Crystal  Symmetry  Case  observed  Functional  Remark  Result
γ-trigermanium tetranitride  Fd-3m  -  -  r²SCAN  -  C33 398 GPa; C44 240 GPa; C66 240 GPa
rock-salt sodium hydride  -  -  volume 14.53 Å³/atom (diffraction)  PBEsol  -  atomic volume 13.8 Å^3/atom
Heusler Ni2HfAl  -  -  a = 6.081 Å (Cu2MnAl type)  B3LYP  -  unit-cell parameter a 6.112 Å
A15 Nb3Al  Pm-3n  -  a = 5.187 Å (Cr3Si type)  LAK  -  unit-cell parameter a 5.254 Å
Fe3Al2Si3O12  Ia-3d  -  formation enthalpy -5265.5 kJ/mol (almandine, 298 K, assessed for consistency with phase equilibria)  PBE0  -  ΔH_f -2.58 eV atom⁻¹
tetragonal bismuth(III) oxyiodide  P4/nmm  -  -  PBE  the highest of several in any direction  ω_LO(q → 0) 464 1/cm
δ-diyttrium trisulfide  -  -  -  LAK  -  unit-cell parameter a 10.267 Å; unit-cell edge length b 4.072 Å; length of lattice vector c 17.856 Å; angle between the a and c axes 98.63 deg
antifluorite sodium monosulfide  -  -  volume 23.39 Å³/atom (diffraction)  OFR2  -  atomic volume 22.5 Å^3/atom
rock-salt YbS  Fm-3m  -  formation enthalpy -97.9 kcal/mol (298 K)  B3LYP  -  ΔH_f -2.34 eV atom⁻¹
FePS3 (iron thiophosphate)  C2/m  -  a = 5.943, b = 10.299, c = 6.716 Å (ambient monoclinic (HP 0), 300 K, synchrotron powder XRD, on the paper's own axes)  HSE06+D3  D3 may have made this false  unit-cell parameter a 5.874 Å; unit-cell edge length b 10.192 Å; length of lattice vector c 6.553 Å; angle between the a and c axes 107.36 deg
rock-salt nickelous oxide  -  on the r2SCAN+U structure  refractive index 2.37 (293 K), size of the birefringence 0.003 (at 590 nm, thin layer, single antiferromagnetic domain below Néel temperature, optic axis [111], approximate)  r2SCAN+U with independent particles and r2SCAN+U's gap, at long wavelengths  -  refr. index 2.31; n_max − n_min 0.00180
C15 TaCo2  -  -  -  r²SCAN  -  total magnetic moment per atom 1.04 μB per atom
Mg3Al2Si3O12 garnet  -  -  bulk modulus 176.6 GPa (pyrope, adiabatic)  r2SCAN+rVV10  -  compression modulus 179 GPa
alpha-molybdic anhydride  Pnma  -  -  r2SCAN+D3  D3 may have made this false  maximum phonon frequency at Γ with the non-analytical term correction 1063 1/cm
K3Ta2AsS11  Cc  -  volume 24.22 Å³/atom (100 K, diffraction)  r²SCAN  -  atomic volume 25.5 Å^3/atom
inverse perovskite barium lithium fluoride  -  -  a = 3.996 Å (inverse cubic perovskite, X-ray powder diffraction)  B3LYP  -  unit-cell parameter a 4.033 Å
SmScO3  Pnma  -  -  rVV10  -  compression modulus 165 GPa
wurtzite beryllium monoxide  P63mc  -  shear modulus 161.8 GPa (bromellite, ultrasonic), Young's modulus 310 GPa (wurtzite, ceramic, 298 K), Poisson's ratio 0.26 (ceramic, 99.5% BeO), C11 470 GPa (bromellite, 298 K), C12 127 GPa (bromellite), C13 88.5 GPa (at room temperature, on a single crystal)  B3LYP  -  polycrystalline shear modulus G 169 GPa; isotropic Young's modulus 403 GPa; effective isotropic Poisson ratio 0.196; C11 460 GPa; C12 119 GPa; C13 84.0 GPa
WB4  P63/mmc  -  -  HSE06  -  polycrystalline shear modulus G 237 GPa; isotropic Young's modulus 569 GPa; effective isotropic Poisson ratio 0.200; C11 600 GPa; C12 129 GPa; C13 102 GPa
Bi2Ge3O9  P63/m  -  a = 7.006, c = 9.786 Å (diffraction)  BLYP  -  unit-cell parameter a 7.206 Å; length of lattice vector c 10.407 Å
NdB4 (neodymium tetraboride)  P4/mbm  -  formation enthalpy -266 kJ/mol (give or take 0.016, at 298 K)  RPBE  -  ΔH_f -0.55 eV atom⁻¹
1T-zirconium(IV) selenide  P-3m1  -  a = 3.77 Å (CdI2 type)  RPBE  it relaxed far from the starting structure  unit-cell parameter a 3.838 Å; length of lattice vector c 8.202 Å
kesterite CZGeS  I-4  -  -  PBE  -  ΔH_f -0.46 eV atom⁻¹
Ruddlesden-Popper Sr2TiO4  I4/mmm  -  highest zone-centre phonon 578 cm⁻¹ (powder, Raman)  MS2  without LO-TO splitting  highest optical phonon frequency at Γ 566 1/cm